anisotropic Eliashberg theory in r2SCAN gives AlBe3AgCu5 (P4mm) (spin-orbit: if heavy) a T_c (anisotropic Eliashberg, r2SCAN, any SOC correction included) of 0.0 K.
r2SCAN+rVV10 gives the (01-13) surface of Ca3Bi2Sc3Se4 (P-3m1) an E_surf of 0.7 J/m².
r2SCAN meta-GGA gives BiTa3S6 (P-62m) (temperature: 300) a 4ph scattering rate Γ_4ph normalised by the total rate for heat-carrying modes at 300 K (BTE with r2SCAN force constants) of 11.5 % and a phonon mean free path at which the normalized cumulative κ_L reaches 0.5 (BTE with r2SCAN, T = 300 K) of 34.2 nm.
DD-RSH-CAM with spin-orbit coupling gives Be3TeSe2 (Cc) a theoretical energy gap of 3.2 eV.
HSE06 hybrid DFT gives NbAu2AgTe4 (P-42m) a theoretical energy gap of 1.5 eV.
HSE06+D3 gives Li2S (P63/mmc) (anion: S) a hydrolysis energy (forming H2S) of 0.13 eV per H₂O.
r2SCAN meta-GGA predicts that Ti5Li2N7 (C2/m) has a bulk modulus B of 232 GPa.
r2SCAN+U gives NiNa6O4 (Cc) a mean atomic volume of 13 Å³/atom.
r2SCAN+rVV10 predicts that Cs2TeSe2 (Cmc2_1) has a mean atomic volume of 38 Å³/atom.
Boltzmann equation in r2SCAN+rVV10 gives Y3NTe3 (P2_1/c) a fraction of the phonon thermal conductivity carried by interband tunneling at 300 K (r2SCAN BTE) of 13.56 %, a lattice thermal conductivity anisotropy ratio κ_max/κ_min at 300 K (BTE, r2SCAN) of 1.27, a lattice thermal conductivity along the least conductive direction at 300 K (BTE, r2SCAN) of 1.34 W m⁻¹ K⁻¹, an average relative linewidth ⟨Γ/ω⟩ at 300 K from the r2SCAN phonon Boltzmann equation of 1.82 % and a r2SCAN BTE lattice thermal conductivity at 300 K, averaged over x, y and z of 1.46 W m⁻¹ K⁻¹.
r2SCAN meta-GGA predicts that CdF2 (cadmium(II) fluoride) (P4_2/mnm) (temperature: 300) has a lattice contribution to the c-axis thermal conductivity at 300 K from Boltzmann transport theory at the r2SCAN level of 3.17 W m⁻¹ K⁻¹. Experimentally, CdF2 (Fm-3m) has a thermal conductivity of 4.4 W/(m K) (300 K, steady-state longitudinal heat flow).
r2SCAN meta-GGA gives a (3 1 0)-oriented GaMg3N surface (Pm-3m) a work function φ of 3.6 eV.
r2SCAN+rVV10 predicts that GaAsHI (P3m1) has a net magnetization of 0.0 μB per atom.
r2SCAN+rVV10 gives Be2Hf4GeSiTe2 (Pmm2) a bulk modulus B of 127 GPa.
r2SCAN+D4 gives NbTi2Te6 (P-31m) a crystallographic density D_x of 6.37 g cm⁻³, an energy relative to competing phases of 22 meV/atom and an electronic DOS g(E_F) of 0.58 per eV per atom.
r2SCAN meta-GGA predicts that TaTi7 (Amm2) has a crystallographic density D_x of 6.16 g cm⁻³, an energy of cohesion of 5.04 eV per atom and an electronic DOS g(E_F) of 0.956 per eV per atom.